Computed values

Ga3BiTe2 (I4/mmm) | MACE-MPA-0 (machine-learned potential) | bulk modulus 42 GPa
SrZnBiF (P4/nmm, tetragonal), +1% (001) biaxial strain | HSE06 | average volume per atom 23.3 Å3/atom
MgCd₅S₂Te₄ (P3m1, trigonal) | PBEsol (remark: doubtful: the gap is so narrow that the bands may be inverted) | CBM effective mass 0.07 m_e
TiVO₄ (I4₁md, tetragonal), uniaxial [100] strain of +1% | MACE-MPA-0 (machine-learned potential) | average volume per atom 10.6 Å3/atom
Sr₃NiAs₂O₉ (P3̄m1, trigonal) | HSE03 | largest single-site spin moment (m_max) 1.741 μ_B
V₂Ni₃ (I4/mmm, tetragonal) | MACE-MPA-0 (machine-learned potential) | bulk modulus 183 GPa
Cs₂PdNiH₆ (P3̄m1, trigonal) | PBEsol | formation energy -0.26 eV per atom
In₄S₂Se₃Te (Pm, monoclinic), pressure: 3 GPa | PET-MAD-S 1.6+D3(BJ) (machine-learned potential) | average volume per atom 24.2 Å3/atom
Al2In4SbPAs4 (Cm) | PBEsol (remark: doubtful: the gap is so narrow that the bands may be inverted) | hole effective mass mh* harmonically averaged over directions 0.073 m_e
MgIn₂P₂ (P6₃/mmc, hexagonal) | HSE06 | computed band gap 0.00 eV
As₃Cl₁₄Br (I4/m, tetragonal) | PBEsol | CBM effective mass 0.38 m_e
W₂MnPtNi₂ (P4mm, tetragonal) | PBEsol (remark: not the ground state) | shear sound speed (polycrystalline) 2.487 km s⁻¹ | Debye temperature ΘD from the average sound velocity 352.5 K
Co₂NiCu₃Sn₂ (Pm, monoclinic) | LDA | magnetic moment per atom 0.19 μB per atom
CoIr₂Ni₃Si₆ (P4mm, tetragonal) | r2SCAN | DOS within ~0.4 eV of EF 0.480 states/eV per atom
wurtzite GeC (P63mc), -2.25% biaxial strain in the (0001) plane, other dimensions held | GFN1-xTB (tight binding) | computed minimum direct band gap 3.322 eV
HfZr3Si8 (P-1) | PBEsol | average volume per atom 16.2 Å3/atom
Ag₃Rh₃Ni₆Al₄ (Cm, monoclinic) | PBEsol | mean first-shell distance at the Ni site 2.642 angstrom
Y₃Pt₂Ag₃ (P6̄2m, hexagonal) | LDA | DOS within ~0.2 eV of EF 0.669 states/eV per atom
CO₂ (R3̄c, rhombohedral), pressure: 2 GPa | HSE06+D3 | average volume per atom 12.9 Å3/atom; vs measured: CO2 (Pa-3) at ambient pressure: volume 14.82 Å³/atom (150 K, diffraction)
Ru₃CoNi₄ (P4/mmm, tetragonal) | PBEsol | crystal density 10.70 g cm⁻³ | average nearest-neighbor distance 2.511 angstrom | cell parameter a 2.543 angstrom | c-axis lattice parameter 14.32 angstrom | ⟨dNN⟩ (Ru site, 12-fold coordination) 2.558 angstrom
MoTe2 (P63mc), on the lattice of TiTe2 | HSE06 | computed minimum direct band gap 0.338 eV; vs measured: MoTe2 (P63/mmc): smallest direct gap 1.06 eV (roughly, as the A exciton's energy, at an unstated temperature, by spectroscopic ellipsometry, on exfoliated multilayer flakes)
Nb₂Ru₅Ni (Pmmm, orthorhombic) | LDA (remark: doubtful: it includes the strain energy of another functional's geometry) | formation energy -0.16 eV per atom
Hf₄ScGaN₂ (P6̄m2, hexagonal), uniaxial [11̄00] strain of +2% | PBEsol | average volume per atom 16.3 Å3/atom
ScTaCoSi₂ (C2/m, monoclinic), pressure: 8 GPa | AM05 | computed band gap 0.00 eV